GW (G0W0@r²SCAN) gives Ba2CdO3 (No. 71) a theoretical lowest direct band-gap energy E_dir of 3.084 eV. rVV10 gives HfTiSe2Te2 (No. 156) (+1% (0001) biaxial strain) a min. optical phonon freq. at Γ (imag. as negative) of 22.34 cm-1. DFT-HSE06 gives Ag2ZnSiO4 (No. 7) (-3% (001) biaxial strain) a volume of 12.9 Å^3/atom. As measured, unstrained Ag2ZnSiO4 (Pc) has a volume of 12.98 Å³/atom (diffraction). PET-OMat-S (machine-learned potential) predicts that Sc3Y2Al2N7 (No. 166) has a C44 of 112.5 GPa, a Poisson's ratio ν_H in the Hill approximation of 0.247, a longitudinal wave velocity of the polycrystalline aggregate of 8.430 km/s, a v_t (polycrystal) of 4.885 km/s and a Debye temperature (elastic) of 714.4 K. r²SCAN+D3(BJ) predicts that RbKLi2Se2 (No. 99) ((110) in-plane biaxial strain of +3%, no out-of-plane cell relaxation) has a theoretical lowest direct band-gap energy E_dir of 2.908 eV. DFT-PBEsol predicts that MgCN2 (magnesium cyanamide) (No. 194) (remark: without LO-TO splitting) has a highest-frequency Γ mode without LO–TO splitting of 2279 cm-1. DFT-HSE06 gives PdAuAgGa (No. 119) a volume of 16.1 Å^3/atom. DFT-r2SCAN gives Mg5S3SeTe (No. 44) (+6.75% shear, axes [100] and [010]) a min. optical phonon freq. at Γ (imag. as negative) of 49.87 cm-1, a relative permittivity ε_r (electronic contribution, averaged over directions) of 4.183 and a directionally averaged long-wavelength refractive index of 2.045.